DFT-PBE gives Cu₂ScAlO₄ in P3̄m1, #164 a G_VRH of 55.93 GPa, a Hill-averaged Young's modulus of 148.9 GPa, an elastic stiffness coefficient c11 of 216.1 GPa, an elastic stiffness coefficient c12 of 75.03 GPa and an elastic stiffness coefficient c13 of 94.79 GPa.
In the lab, unstrained BN (hexagonal, P63/mmc) shows a band gap of 5.97 eV (single crystal). GW (G₀W₀@LDA) predicts that h-BN in P63/mmc (+1.5% uniaxial strain along [1-100], other dimensions held) has a calculated band gap Eg of 4.82 eV.
PET-OMat-S (machine-learned potential) predicts that In₄AlSb₄As in Imm2, #44 has a lowest optical phonon frequency at Γ (imaginary shown as negative) of 33.52 cm⁻¹.
DFT-PBE gives NiAl4 in R-3m a D_calc of 3.703 g/cm3, a mean NN distance of 2.618 Å, a lattice parameter a of 2.837 Å, a unit-cell parameter c of 32.16 Å and an average Ni-site bond length (6 nearest neighbors) of 2.476 Å.
DFT-r2SCAN gives Sc₃GaO₆ in R3, #146 an electron band mass of 1.74 mₑ.
DFT-PBEsol predicts that Ag₅CuSn₂ in P2₁/m, #11 (+1.2% uniaxial strain along [001]) has a maximum distance from Ag to its first-shell neighbors of 3.109 Å and an average Poisson strain of -0.421 %.
optB88-vdW predicts that a sheet of NbSe2 (+0.5% uniaxial strain in its plane, at right angles to a shortest lattice vector) has a calculated band gap Eg of 0.00 eV.
DFT-r2SCAN gives Si₂CGe in P3m1, #156 (-3.6% uniaxial strain along [0001]) an average Poisson strain of 0.721 %.
PET-MAD-S 1.6 (machine-learned potential) gives PtNiAlAs in Pmn21 (+1.5% biaxial strain in the (001) plane) a strain energy Es of 2.268 meV per atom and a half-trace of the in-plane stress tensor (compression negative) of 1.603 GPa.
In experiments on WMoS2Se2 (alloy, P63/mmc), the optical gap is 1.74 eV (nanostructure, UV-Vis absorbance). GLLB-SC gives WMoS₂Se₂ in P6̄m2, #187 (-0.5% uniaxial strain along [1-100]) a calculated minimum direct energy gap of 0.788 eV.
PBEsol+D3(BJ) gives α-NaH₂N in Fddd, #70 (+3% uniaxial strain along [001]) a direction-averaged hole mass mh (harmonic mean) of 2.696 mₑ, a strain energy Es of 0.581 meV per atom and a stress along the uniaxial loading direction (positive for tension) of 0.627 GPa.
DFT-PBE predicts that Fe₆CoPt in P4/mmm, #123 has a lattice parameter a of 4.112 Å, a unit-cell parameter c of 5.829 Å, a D_calc of 9.928 g/cm3, a mean NN distance of 2.499 Å, a minimum first-shell coordination distance d_min of Co of 2.477 Å and a maximum distance from Co to its first-shell neighbors of 2.477 Å.
MEAM (force field) gives Ni₂Cu in I4/mmm, #139 (-1% biaxial strain in the (001) plane) a strain energy Es of 1.458 meV per atom and a half-trace of the in-plane stress tensor (compression negative) of -2.127 GPa.
revTPSS gives InGaNAs in P3m1 an electronic density of states at the Fermi level N(EF) of 0.332 states/eV per atom and an average Fermi velocity of 4.595 10⁵ m/s.
PBE+U predicts that Y₂AuNiO₆ in P2₁/c, #14 has a V/N of 12.1 Å³ per atom.
SevenNet-l3i5 (machine-learned potential) predicts that ScCu2GaO4 in P-3m1 (remark: without LO-TO splitting) has an ω_max(Γ) of 730 cm⁻¹.
DFT-PBE predicts that Co₂NiSn₂S₂ in C2/m, #12 (+2% uniaxial strain along [001]) has an electronic density of states near the Fermi level (within about 0.2 eV) of 0.867 states/eV per atom, a strain energy Es of 2.354 meV per atom and a stress along the uniaxial loading direction (positive for tension) of 2.283 GPa.
SevenNet-l3i5 (machine-learned potential) predicts that NbW in Cmmm, #65 has a lowest optical phonon frequency at Γ (imaginary shown as negative) of 122.3 cm⁻¹.
PET-OMat-S (machine-learned potential) gives HgZnSTe in P3m1 a B0 of 45 GPa.
DFT-PBEsol gives ZrTi2O6 in C2 (+1.5% biaxial strain in the (100) plane, other dimensions held) (remark: doubtful) a direction-averaged hole mass mh (harmonic mean) of 1.753 mₑ.
DFT-PBEsol predicts that KThCuS3 in Cmcm has a lowest optical phonon frequency at Γ (imaginary shown as negative) of 45.35 cm⁻¹.
Experimentally, Ti6BSi2 (P-62m) has a volume of 14.86 Å³/atom (diffraction). DFT-PBE gives Ti6BSi2 in P-62m a V/N of 14.7 Å³ per atom.
DFT-r2SCAN gives SnGe₃S₄ in C2/m, #12 (-1% biaxial strain in the (001) plane) a V/N of 20.9 Å³ per atom.
MS2 gives In₂Ga₃As₃Bi₂ in R3m, #160 a calculated band gap Eg of 0.00 eV.
When unstrained SnSb (Fm-3m) is measured, the volume is 28.79 Å³/atom (diffraction). WC gives SnSb (tin antimonide) in P4/mmm, #123 (+0.75% uniaxial strain along [110]) a V/N of 28.9 Å³ per atom.
In the lab, unstrained Zn2NBr (Pna21) shows a band gap of 3.28 eV. DFT-PBE predicts that Zn₂NBr in Pnma, #62 (+2.4% biaxial strain in the (100) plane) has a calculated band gap Eg of 1.74 eV.
DFT-PBEsol predicts that MgNb₃ in Pm3̄m, #221 has a V/N of 17.8 Å³ per atom.
DFT-r2SCAN gives HfZrGe₂Se₈ in C222, #21 a calculated minimum direct energy gap of 0.309 eV.
DFT-PBE predicts that Zn₆SeS₂Te₃ in P31m, #157 has a lattice parameter a of 7.168 Å, a unit-cell parameter c of 6.796 Å, a D_calc of 5.042 g/cm3 and a mean NN distance of 2.460 Å.
DFT (LDA) predicts that Ge₂SiN₄ in I4̄2d, #122 (-2.25% biaxial strain in the (100) plane) has a calculated minimum direct energy gap of 2.871 eV.
DFT-PBEsol gives Pb₂BiVO₆ in P4/mmm, #123 (at 3 GPa) (remark: not the ground state) a volumetric strain of -2.313 %.
DFT (LDA) gives Sb₃Se₂S in P3̄m1, #164 (on the lattice of Bi3Se2S) (remark: doubtful) an electronic density of states near the Fermi level (within about 0.2 eV) of 0.495 states/eV per atom.